* hexagonal Hg2 La1 (space group P6/mmm): rev-vdW-DF2 atomic volume 26.0 Å^3/atom; vs measured: volume 25.83 Å³/atom (diffraction)
* In7Pb2 (space group P-31m), gap: HSE06: r²SCAN, with independent particles thickness giving an optical density (OD) of 3 at a wavelength of 193 nm 69 nm, film refractive index at 193 nm 0.16, extinction coefficient k of the film at 193 nm 1.78
* CdAs2 (space group P-3m1): HSE06 with spin-orbit coupling calculated VBM–CBM gap 0.00 eV; vs measured: CdAs2 (tetragonal, I4122): band gap 1.0 eV
* GdAsO4 (space group I41/amd), (310) surface: r2SCAN meta-GGA surface energy γ 0.85 J/m²
* orthorhombic Sc2 Si1 (space group Pnma): r²SCAN+rVV10 shear elastic modulus 51 GPa, tensile modulus 128 GPa
* orthorhombic C1 La4 O3 (space group Cmmm): r2SCAN meta-GGA atomic volume 18.1 Å^3/atom
* pyrochlore Y2Pt2O7, temperature: 300, grain: 20, mass of: Pt, mass: 54.9: Boltzmann equation in r²SCAN, with Pt's mass set to 54.9 average lattice thermal conductivity at 300 K (BTE, r2SCAN) with the atomic mass of one element changed 17.42 W/m-K, r2SCAN Boltzmann-transport lattice thermal conductivity κl along the best-conducting direction at 300 K after mass substitution on one element 17.42 W/m-K, minimum over directions of the lattice thermal conductivity κl at 300 K from r2SCAN Boltzmann transport with mass substitution on one element 17.42 W/m-K, lattice thermal conductivity anisotropy κ_max/κ_min at 300 K with one element's mass changed (BTE, r2SCAN) 1.00, isotopically pure average lattice thermal conductivity at 300 K (r2SCAN, BTE, one element's mass changed) 17.47 W/m-K, mean fractional linewidth ⟨Γ/ω⟩ at T = 300 K from the phonon BTE (r2SCAN, one element assigned a different mass) 1.31 %
* Sc6Se5S (space group C2/m), (10-1) surface: r2SCAN meta-GGA surface energy γ 0.60 J/m²